Computed values

[PBE+D4] 4H-Cu (0001) surface (No. 194), 14.7 Å film: electronic DOS in a window of about ±0.2 eV centered on the Fermi energy = 0.337 states/eV per atom
[LDA] iron cobalt nickel boride (FeCoNi2B2) (No. 42): electronic DOS in a window of about ±0.2 eV centered on the Fermi energy = 1.048 states/eV per atom, degree of spin polarisation around EF = -33.71 %, maximum atom-resolved spin moment = 1.693 μB
[r²SCAN] delta-HfN (001) surface, 11.3 Å film: electronic DOS in a window of about ±0.2 eV centered on the Fermi energy = 0.289 states/eV per atom
[GGA-PBEsol] ordered Hf0.5Ti1.5N (010) surface (No. 38), 10.4 Å film: electronic DOS in a window of about ±0.2 eV centered on the Fermi energy = 0.761 states/eV per atom
[PBE+D3(BJ)] Sc2Bi2As3I3 (No. 12): electronic DOS in a window of about ±0.2 eV centered on the Fermi energy = 0.169 states/eV per atom
[LDA+U] copper tin oxide (CuSnO2) (No. 99), two-dimensional (2D) nanosheet, 3 layers (remark: doubtful): electronic DOS in a window of about ±0.2 eV centered on the Fermi energy = 0.425 states/eV per atom
[GGA-PBE] B2 AlPd (110) surface (No. 221), 8.6 Å film: electronic DOS in a window of about ±0.2 eV centered on the Fermi energy = 0.385 states/eV per atom
[GGA-PBE] iron nickel boride (FeNiB2) (No. 31), (010)-oriented surface, 15.6 Å film (remark: doubtful): electronic DOS in a window of about ±0.2 eV centered on the Fermi energy = 0.644 states/eV per atom
[optB88-vdW] orthorhombic PtSi (100) surface (No. 62), 13.9 Å film: electronic DOS in a window of about ±0.2 eV centered on the Fermi energy = 0.280 states/eV per atom
[LDA (VWN)] Ru2Rh (C2/c): electronic DOS in a window of about ±0.2 eV centered on the Fermi energy = 0.831 states/eV per atom
[GGA-PBE] B2 NiAl (110) surface (No. 221), 8.1 Å film: electronic DOS in a window of about ±0.2 eV centered on the Fermi energy = 0.512 states/eV per atom
[GGA-PBE] CaGa2GeTe (P63mc) (remark: doubtful): electronic DOS in a window of about ±0.2 eV centered on the Fermi energy = 0.047 states/eV per atom
[GGA-PBEsol] γ-MoC (11-20) surface (No. 187), 4.4 Å film: electronic DOS in a window of about ±0.2 eV centered on the Fermi energy = 0.659 states/eV per atom
[GGA-PBE] titanium nitride (TiN), (001)-oriented surface, 8.5 Å film: electronic DOS in a window of about ±0.2 eV centered on the Fermi energy = 0.574 states/eV per atom
[PBE+D3(BJ)] Ag-Cu-Sn compound AgCu2Sn (No. 11), (010)-oriented surface, 8.7 Å film: electronic DOS in a window of about ±0.2 eV centered on the Fermi energy = 0.301 states/eV per atom
[GGA-PBE] Au-Ag-Al compound AuAgAl (No. 160), (11-20)-oriented surface, 7.4 Å film: electronic DOS in a window of about ±0.2 eV centered on the Fermi energy = 0.306 states/eV per atom
[GGA-PBEsol] Hf-Cu-Al compound Hf2CuAl3 (No. 8): electronic DOS in a window of about ±0.2 eV centered on the Fermi energy = 0.365 states/eV per atom
[WC] InBP2 (No. 160) (remark: doubtful): electronic DOS in a window of about ±0.2 eV centered on the Fermi energy = 0.081 states/eV per atom
[GGA-PBEsol] Si2GeC (010) surface (No. 8), 8.6 Å film: electronic DOS in a window of about ±0.2 eV centered on the Fermi energy = 0.149 states/eV per atom
[PW91] Co-Pd compound CoPd (No. 227): electronic DOS in a window of about ±0.2 eV centered on the Fermi energy = 1.132 states/eV per atom, degree of spin polarisation around EF = -74.00 %, maximum atom-resolved spin moment = 1.892 μB; vs measured: CoPd (alloy, Fm-3m): ordered moment 2 μB (for Co, neutron diffuse scattering)
[r²SCAN] cadmium cobalt oxide (CdCoO2) (No. 166), (10-10)-oriented surface, 5.3 Å film: electronic DOS in a window of about ±0.2 eV centered on the Fermi energy = 0.202 states/eV per atom, degree of spin polarisation around EF = -41.62 %, maximum atom-resolved spin moment = 2.494 μB
[GGA-PBEsol] MnCoPtNi (Pmm2), (110) surface, 4.3 Å film: electronic DOS in a window of about ±0.2 eV centered on the Fermi energy = 1.278 states/eV per atom, degree of spin polarisation around EF = -60.00 %, maximum atom-resolved spin moment = 3.646 μB
[GGA-PBEsol] Ni2GeSi (P21/m), (010) surface, 6.7 Å film: electronic DOS in a window of about ±0.2 eV centered on the Fermi energy = 0.418 states/eV per atom
[LDA] TaSiC2 (P3m1), (11-20) surface, 4.8 Å film: electronic DOS in a window of about ±0.2 eV centered on the Fermi energy = 0.314 states/eV per atom